Task: estimate the rVV10 result for ZrW2O8 (space group P-3m1) (remark: doubtful: it relaxed to a cell whose proportions differ from the given one's by over 8%).
Answer: calculated lowest direct band-gap energy E_dir 3.499 eV
Experimentally, ZrW2O8 (P213) has a band gap of 4.0 eV.